Simulation summary

ordered Zn0.5Cd0.5Se (P3m1) | LDA | calculated smallest direct gap: 0.493 eV; vs lab value: Zn0.5Cd0.5Se (alloy, F-43m): band gap 2.1 eV (experimental value quoted from Adachi's 2009 compilation)
TaVO5 (P2/m) | GGA-PBEsol | mean distance from the V site to its 6 nearest neighbours: 1.902 Å
YTaC2 (R-3m) | GGA-PBE | lowest optical phonon at the zone centre (negative if imaginary): 133.0 cm⁻¹
Y2ScAlO6 (I4/m), under 4 GPa | GGA-PBE (remark: doubtful) | hole mass (harmonic mean over directions): 1.064 m_e
WMoS4 (Pm) | PBE+D3(BJ) | density of states within about 0.4 eV of the Fermi level: 0.310 states/eV per atom
EuH2 (europium(II) hydride) (Fm-3m) | MACE-MPA-0 (machine-learned potential) | volume: 14.8 Å³/atom; vs lab value: EuH2 (Pnma): volume 14.20 Å³/atom (diffraction)
Zn2Bi (P63/mmc) | PET-OMAD-S (machine-learned potential) | formation energy: 0.23 eV/atom
ordered HfSi0.5Ge0.5 (Pmmm) | GGA-PBEsol | volume: 17.7 Å³/atom
ScZnAlO4 (R3m), (0001) biaxial strain, ε∥ = +2%, ε⊥ = 0 | GGA-PBEsol (remark: without LO-TO splitting) | highest zone-center phonon frequency: 671 cm-1
GaBP2 (Ima2) | PET-MAD-S 1.6 (machine-learned potential) | volume: 15.7 Å³/atom
orthorhombic SiSe2 (Ibam) | HSE | calculated band gap: 2.44 eV; vs lab value: SiSe2 (phase not stated): band gap 2.4 eV
Cs2CaH2Cl2 (P4/mmm) | r2SCAN+D3(BJ) | calculated band gap: 4.26 eV
HfSn3S8, sheet | WC | electron affinity: 6.00 eV
ordered AlP0.75Sb0.25 (Amm2), using the Al4P3As cell parameters | GGA-PBE | elastic Debye temperature: 433.4 K
RbVCrO6 (Imma) | r²SCAN | calculated band gap: 0.85 eV
TlGaTe2 (thallium gallium telluride) (I4/mcm) | r²SCAN | lowest optical phonon at the zone centre (negative if imaginary): 14.94 cm⁻¹
MgGdIr4 (F-43m) | WC | net magnetic moment: 1.15 μB/atom
TaRuIrCo (Pmmm), +3.6% uniaxial strain along [010] | WC | density of states within about 0.2 eV of the Fermi level: 0.898 states/eV per atom | mean Fermi velocity: 3.719 10⁵ m/s
PtTe (P63/mmc) | r²SCAN (remark: doubtful: it includes the strain energy of another functional's geometry) | formation energy: -0.19 eV/atom
Ba2OI2 (Cmmm) | RPBE (remark: without LO-TO splitting) | highest zone-center phonon frequency: 307 cm-1
Fe2Si (diiron silicide) (P63/mmc), using the Fe2Ge cell parameters | BLYP | calculated band gap: 0.00 eV
M'-lutetium tantalate (P2/c), uniaxially strained by +1% along [010] | r²SCAN | lattice constant a: 5.059 Å | lattice constant b: 5.477 Å | lattice constant c: 5.240 Å | density: 9.656 g/cm³ | mean distance to the nearest neighbour: 1.971 Å | shortest distance from Ta to its first shell of neighbours: 1.876 Å; vs lab value: LuTaO4 (M'-type fergusonite, P2/a, P2/c): a = 5.237, b = 5.424, c = 5.058 Å (ceramic, P2/a setting, powder XRD, on the paper's own axes); unstrained LuTaO4 (phase not stated): density 9.75 g/cm³
CrTiCN (R3m), on the lattice of VTiCN | AM05 | density of states within about 0.2 eV of the Fermi level: 0.812 states/eV per atom | mean Fermi velocity: 2.044 10⁵ m/s | spin polarisation near the Fermi level: 43.34 % | largest spin moment on one atom: 1.385 μB
ordered Ta0.4Nb0.6N (P-6m2), under biaxial strain of -2.25% in the (0001) plane | GGA-PBE | energy relative to the unstrained cell: 27.21 meV/atom | mean in-plane stress, positive in tension: -18.41 GPa
ZnCdC2O6 (R-3) | r²SCAN | volume: 10.4 Å³/atom
CdHgZnTe3 (Cm) | PET-OMAD-S (machine-learned potential) | volume: 32.1 Å³/atom
Al2B2N3P (P3m1) | revPBE | calculated band gap: 0.92 eV
ScBi2FeO6 (R3) | r2SCAN+rVV10 (remark: not the ground state; doubtful: it includes the strain energy of another functional's geometry) | formation energy: -2.05 eV/atom
rock-salt ZrC (Fm-3m) | SCAN | density of states within about 0.2 eV of the Fermi level: 0.131 states/eV per atom
MoSe2 (molybdenum diselenide) (Pa-3), under 1.5 GPa | LDA | density of states within about 0.4 eV of the Fermi level: 0.806 states/eV per atom | spin polarisation near the Fermi level: -7.29 % | largest spin moment on one atom: 1.725 μB
BaPb2Sn3O9 (P4/mmm) | GGA-PBEsol | volume: 13.7 Å³/atom
TiSiC2 (P3m1), uniaxially strained by -1.6% along [11-20] | GGA-PBEsol | volume: 11.5 Å³/atom